First-principles data

MnPd3Pt4 in I4/mmm, tetragonal / MACE-MPA-0 (machine-learned potential) (remark: without LO-TO splitting) / ω_max(Γ): 199 1/cm
Be2CuScTe4 in I-42m, tetragonal, same cell size and shape as Be2CuGaTe4 / HSE06 hybrid DFT / calculated band gap: 2.0 eV
Zr2CoSi2 in Immm / MS1 / DOS near EF (about ±0.2 eV): 0.547 states/eV per atom
CuY in Cmcm, orthorhombic / MACE-MPA-0 (machine-learned potential) / modulus of rigidity (Hill average): 21.05 GPa / aggregate Young's modulus Y (VRH): 56.60 GPa / Poisson's ratio (Hill): 0.344 / aggregate compressional wave velocity VP: 3.919 km s⁻¹ / vt (polycrystal): 1.909 km s⁻¹ / ΘD (elastic): 228.2 K; vs experiment: CuY (Pm-3m): Poisson's ratio = 0.3 (from measured elastic constants); CuY (Pnma): Debye temperature = 260 K (calorimetric, calorimetry 2-80 K)
BaFGeSc in P4/nmm, tetragonal / SG4 (remark: doubtful) / hole effective mass (harmonic mean over directions): 0.981 m₀
CoRh in Pnma, orthorhombic / DFT (PBEsol) (remark: without LO-TO splitting) / ω_max(Γ): 271 1/cm
AsC2V4Zn in P-6m2, hexagonal / DFT (PBEsol) / DOS near EF (about ±0.2 eV): 0.527 states/eV per atom / modulus of rigidity (Hill average): 122.3 GPa / aggregate Young's modulus Y (VRH): 301.7 GPa / elastic stiffness c11: 350.7 GPa / elastic stiffness c12: 98.26 GPa / elastic stiffness c13: 126.4 GPa
gallium niobate in P-1, triclinic / DFT (PBEsol) (remark: doubtful: it relaxed to a cell whose proportions differ from the given one's by over 8%) / calculated band gap: 3.6 eV
Al3MoRu4 in Pmmm, orthorhombic / SCAN+rVV10 / DOS near EF (about ±0.4 eV): 0.318 states/eV per atom
CaTl2Se2O8 in R-3m / HISS+SOC / V/N: 16 Å3/atom
beta-gallium nitride, +0.8% [110] uniaxial strain / HSE06 hybrid DFT / density ρ: 6.090 g/cm3 / average nearest-neighbor distance: 1.948 Å / shortest bond length from N to its first coordination sphere: 1.948 Å / longest N–neighbour distance in the first coordination sphere: 1.952 Å / average lateral strain: -0.196 %; vs experiment: unstrained GaN (zincblende, F-43m): density = 6.095 g/cm³
Al4Co3Pt in Im-3m, cubic / DFT (PBEsol) / elastic stiffness c44: 136.7 GPa / max. atomic spin moment ms: 0.457 Bohr magnetons / Poisson's ratio (Hill): 0.316 / aggregate compressional wave velocity VP: 6.016 km s⁻¹ / vt (polycrystal): 3.122 km s⁻¹ / ΘD (elastic): 452.4 K
AlAs3Ga5N3 in Cm, monoclinic / DFT (PBEsol) / V/N: 16 Å3/atom
Pb2Ta in Fddd, orthorhombic, +2% [010] uniaxial strain / r2SCAN meta-GGA / longest Pb–neighbour distance in the first coordination sphere: 3.767 Å / average lateral strain: -0.665 %
RbK2Cu3P2 in R-3m, +1.5% uniaxial strain along [11-20] / DFT-LDA (remark: doubtful) / hole effective mass (harmonic mean over directions): 0.863 m₀
In2Ga2S3Te in Pm / DFT-LDA (remark: doubtful: it relaxed to a cell whose proportions differ from the given one's by over 8%) / V/N: 23 Å3/atom